With r2SCAN+SOC, we obtain for Rb2BaSn2Te4 in C2/m a heat of formation of -1.0 eV per atom.

Calculations on ZnCu2Sr2O2S2 in I4/mmm, #139 with r2SCAN yield a unit cell dimension a of 3.991 Å, a cell length c of 17.77 Å, a crystallographic density Dx of 5.443 g/cm^3 and an average nearest-neighbor distance of 2.310 Å. Experiment gives it a = 4.008, c = 17.72 Å (powder X-ray diffraction).

Calculations on Al3NPAs in Imm2, #44 (uniaxial strain ε = +0.5% along [010]) with r2SCAN (remark: without LO-TO splitting) yield a highest optical phonon frequency at Γ of 533 1/cm.

Calculations on ordered CdSe0.6Te0.4 in Imm2, #44 (-1.6% (010) biaxial strain) with AM05 yield a calculated lowest direct bandgap of 0.383 eV. In the lab, CdSe0.6Te0.4 (hexagonal, P63mc) shows a band gap of 1.55 eV (film, optical absorption).